Calculated properties

Experiment gives RhAs (Pnma) a volume of 15.09 Å³/atom (diffraction). According to DFT-r2SCAN, cherepanovite (RhAs) has a volume of 15.6 Å³/atom.
At the DFT-r2SCAN level, ZnGeTeO6 (space group #149) shows a density of 6.19 g/cm³, an energy above competing phases of 9 meV/atom and a cohesive energy of 4.17 eV/atom.
At the DFT-r2SCAN level, Cr6Re7 (space group #166) shows a magnetic moment of 0.00 μB/atom.
As measured, Lu2SiO5 (C2/c) has a thermal conductivity of 4.9 W/(m K) (monoclinic, single crystal, 303 K, undoped). At the Boltzmann equation in r2SCAN level, X2-Lu2SiO5 (space group C2/c) shows a share of the lattice thermal conductivity that is tunnelling between modes at 300 K by the Boltzmann equation in r2SCAN of 11.03 %, a ratio of the best direction's lattice thermal conductivity to the worst's at 300 K by the Boltzmann equation in r2SCAN of 1.15, a lattice thermal conductivity in r2SCAN at 300 K in the worst direction of 3.20 W/(m K), a mean width of the phonons, as a share of their frequency, at 300 K by the Boltzmann equation in r2SCAN of 1.83 % and a mean lattice thermal conductivity at 300 K by the Boltzmann equation in r2SCAN of 3.51 W/(m K).
At the DFT-r2SCAN level, KCa3Pd8 (space group #160) shows a phonon-limited resistivity at 300 K along the best direction in r2SCAN, with any correction for spin-orbit coupling of 21.07 μΩ cm.
According to G₀W₀@r2SCAN, Au2Cd3In (space group #26) has a lifetime of electrons at 2 eV by G0W0 of 12.9 fs, an inelastic mean free path of electrons at 2 eV by G0W0 of 12.6 nm, an inelastic mean free path of electrons at 5 eV by G0W0 of 2.7 nm, a lifetime of holes at 2 eV by G0W0 of 11.8 fs and an inelastic mean free path of holes at 2 eV by G0W0 of 12.6 nm.
At the DFT-HSE06 level, KLuO2 (space group #166) (remark: without LO-TO splitting) shows a highest zone-center phonon of 501 cm-1.
According to DFT-HSE06, Cu2ZnIn2S5 (space group #20) has a calculated band gap of 1.46 eV.
According to DFT-r2SCAN, a Na3TeF(100) slab (space group #221) has a surface energy of 0.53 J/m2.
According to DFT-r2SCAN, Y4Ni3Ge (space group #6) has a bulk modulus of 81 GPa.
At the Boltzmann equation in the hybrid HSE06 level, Na2CdSnS4 (space group #82) shows a share of the lattice thermal conductivity that is tunnelling between modes at 300 K by the Boltzmann equation in HSE06 of 5.52 %, a ratio of the best direction's lattice thermal conductivity to the worst's at 300 K by the Boltzmann equation in HSE06 of 1.06, a lattice thermal conductivity in its worst direction at 300 K by the Boltzmann equation in HSE06 of 2.37 W/(m K), a mean width of the phonons, as a share of their frequency, at 300 K by the Boltzmann equation in HSE06 of 3.08 % and a mean lattice thermal conductivity in HSE06 at 300 K of 2.4 W/(m K).
According to HSE06+D3, GeTe2 (space group #122) has a magnetic moment of 0.00 μB/atom.